Computed values

| Formula | Symmetry | experiment | Method | Remark | ΔEf [eV per atom] |
|---|---|---|---|---|---|
| ordered PbS0.5Se0.5 | P4/mmm, #123 | - | MACE-MPA-0 (machine-learned potential) | - | -0.6 |
| LuGaO3 | R3c | - | DFT (PBE) | - | -2.6 |
| GdScSi4 | I-4m2 | - | r2SCAN meta-GGA | doubtful: it includes the strain energy of another functional's geometry | -0.5 |
| RbKAl2H8 | Cmmm, #65 | - | DFT (PBEsol) | - | -0.2 |
| Sr2FeI6 | Fm-3m | - | DFT-LDA | - | -1.3 |
| SnCSi6 | P-42m, #111 | - | r2SCAN meta-GGA | - | 0.3 |
| CaPbF4 | P4/nmm, #129 | - | PBE+D3(BJ) | - | -3.0 |
| HfWN2 | P-6m2, #187 | - | PET-OMAD-S (machine-learned potential) | - | -1.0 |
| TlI | Cmcm, #63 | formation enthalpy -29.7 kcal/mol (298 K) | DFT-LDA | - | -0.8 |
| Sc2CO | R-3m, #166 | - | TPSS | doubtful: it includes the strain energy of another functional's geometry | -2.0 |
| Zr2Si3C3Sn2 | R3m, #160 | - | DFT (PBE) | - | 0.5 |
| PtNiSi2 | Pmc21, #26 | - | DFT (PBE) | - | -0.6 |
| RuSe2 | P63/mmc, #194 | RuSe2 (Pa-3): formation enthalpy -160 kJ/mol (at 298 K, from decomposition pressures) | PBE+D3(BJ) | - | -0.1 |
| Pb2ZrHfO6 | Pm, #6 | - | DFT-LDA | doubtful: it includes the strain energy of another functional's geometry | -2.9 |
| TaHfSi2 | P21/m, #11 | - | DFT (PBEsol) | - | -0.7 |
| In3P2Sb | P3m1, #156 | - | DFT (PBEsol) | - | -0.1 |